Ba3Ti2S6 (No. 139), (001)-plane biaxial strain: -1% | HSE06 | theoretical band gap: 0.00 eV
MgZn3Se3Te (No. 156) | TPSSh | theoretical band gap: 1.39 eV
AlIn3NP3 (No. 8), sheared by +2.4% between the [100] and [010] axes | HSE06 | theoretical band gap: 0.49 eV
Hg5SeTe4 (I-4) | HSE06 | theoretical band gap: 0.00 eV
GaSiCN (P3m1) | HSE06 | theoretical band gap: 4.13 eV
YScAlN3 (No. 156), ε_[1-100] = +1.6%, uniaxial | SCAN0 | theoretical band gap: 2.34 eV
Ge3TiO8 (No. 47) | PBEsol | theoretical band gap: 1.25 eV
Sn3InO (No. 221), (001)-plane biaxial strain: -2% | GAM | theoretical band gap: 0.00 eV
scheelite LuNbO4 | HSE06 | theoretical band gap: 5.36 eV
NaCl-type SnSe, ε_[110] = +2.4%, uniaxial | BEEF-vdW | theoretical band gap: 0.00 eV; vs experiment: unstrained SnSe (orthorhombic alpha-SnSe, Pnma): band gap 0.96 eV (single crystal, 300 K)
B20 ReSi | HSE12s | theoretical band gap: 0.00 eV; vs experiment: band gap 0 eV (FeSi type, a metal, no gap)
PdCu2 (No. 227) | HSE12s | theoretical band gap: 0.00 eV
LaY2Fe3Si6 (No. 12) | HSE06 | theoretical band gap: 0.00 eV
FePt2Hg (No. 123) | PBEsol | theoretical band gap: 0.00 eV
NaAgF2 (No. 11) | HISS (remark: doubtful) | theoretical band gap: 3.61 eV
KCoO2 (P4/nmm), +2% biaxial strain in the (001) plane, other dimensions held | B3LYP (remark: not the ground state) | theoretical band gap: 2.87 eV